How well do first-principles methods describe C6H4ClN3O5 (P21/c)?

Volume
- calculated, r²SCAN+rVV10: 11.08 Å³/atom
- lab: 12.00 Å³/atom (293 K, diffraction)